Computed values

| Crystal | Symmetry | Case | Functional | Atomic volume [A^3/atom] | measured |
|---|---|---|---|---|---|
| orthorhombic Cd4 Mg1 Se2 Te3 | Imm2 | - | GGA-PBEsol | 31.6 | - |
| monoclinic SnWO5 (tin tungsten oxide) | Pm | - | GGA-PBE | 14.1 | - |
| orthorhombic Ga4 S2 Se1 Te1 | Fmm2 | - | r²SCAN | 24.6 | - |
| orthorhombic YV2CoH6 (yttrium vanadium cobalt hydride) | Amm2 | - | PET-OMat-S (machine-learned potential) | 8.2 | - |
| hexagonal copper(I) bromide | P63mc | - | MS2 | 22.7 | volume = 23.77 Å³/atom (diffraction) |
| orthorhombic ordered Si2.5Ge0.5C2 | Imm2 | - | r²SCAN | 11.9 | - |
| Ta3Co3Ge2Si | P-6 | - | GGA-PBEsol | 13.6 | - |
| orthorhombic TaW6 intermetallic | Fmmm | - | GGA-PBE | 16.4 | - |
| tetragonal Sc4YN5 (scandium yttrium nitride) | I4/mmm | - | PET-OMat-S (machine-learned potential) | 12.2 | - |
| alpha-BeCl2 | Ibam | -2% biaxial strain in the (100) plane | MACE-MPA-0+D3(BJ) (machine-learned potential) | 22.1 | unstrained BeCl2 (Ibam): volume = 22.58 Å³/atom (diffraction) |
| trigonal CuIr intermetallic | P-3m1 | - | GGA-PBEsol | 13.1 | - |
| trigonal ordered Si0.5Ge0.5 | P3m1 | +3.6% uniaxial strain along [11-20] | GFN1-xTB (tight binding) | 23.4 | - |
| monoclinic Ga2 Sb2 Se3 Te3 | Cm | - | DFT-LDA | 26.7 | - |
| monoclinic AuZn4Al5 intermetallic | Cm | - | PET-OMat-S (machine-learned potential) | 17.6 | - |
| orthorhombic Ni3FeGaGe3 (nickel iron gallium germanide) | Pmc21 | - | GGA-PBE | 13.7 | - |
| rhombohedral Li2TaNbO6 (lithium tantalum niobium oxide) | R-3 | at 7.5 GPa | PET-OMat-S (machine-learned potential) | 10.4 | - |
| β′-MgAg | - | +1.5% biaxial strain in the (111) plane | vdW-DF-C09 | 18.2 | unstrained MgAg (Pm-3m): volume = 17.64 Å³/atom (diffraction) |
| monoclinic ordered Hf0.375Ti0.625N | P2/m | +3% biaxial strain in the (001) plane | GGA-PBEsol | 10.5 | - |
| monoclinic Ru2GaP (ruthenium gallium phosphide) | P21 | - | MACE-MPA-0 (machine-learned potential) | 13.8 | - |
| tetragonal Sr2TiRuO6 (strontium titanium ruthenium oxide) | I4/m | - | MACE-MPA-0 (machine-learned potential) | 12.5 | - |
| trigonal Ga2InN3 (gallium indium nitride) | P-3m1 | - | PET-OMat-S+D3(BJ) (machine-learned potential) | 10.6 | - |
| trigonal Cd3MgZn2O6 (cadmium magnesium zinc oxide) | P31m | -1% uniaxial strain along [11-20] | r²SCAN | 13.9 | - |
| monoclinic Pb6 S5 Se1 | C2/m | - | PET-OMat-S (machine-learned potential) | 27.6 | - |
| tetragonal Ge1 N8 Si3 Zn4 | P-4 | +1.6% biaxial strain in the (110) plane | r²SCAN | 10.8 | - |
| tetragonal ordered Al0.5Ga0.5P | P-4m2 | - | GGA-PBEsol | 20.6 | - |
| monoclinic ordered Sn0.75Ge0.25O2 | P2 | - | rigid-ion Morse (force field) | 11.2 | - |
| Mg2OsH6 | Fm-3m | +1% biaxial strain in the (111) plane | PW91 | 8.3 | - |
| cubic germanium nitride | I-43d | -0.75% biaxial strain in the (110) plane | MACE-MPA-0 (machine-learned potential) | 11.7 | - |
| cubic ZnPtAgGa intermetallic | F-43m | - | GGA-PBEsol | 15.1 | - |
| trigonal Mg2ZnO3 (magnesium zinc oxide) | P-3m1 | - | GGA-PBE | 9.8 | - |
| orthorhombic Bi1 Br1 O2 Sr1 | Cmcm | - | GGA-PBEsol | 20.6 | volume = 20.88 Å³/atom (diffraction) |
| trigonal ScGaS3 (scandium gallium sulfide) | P3m1 | at 1 GPa | r²SCAN+rVV10 | 20.8 | - |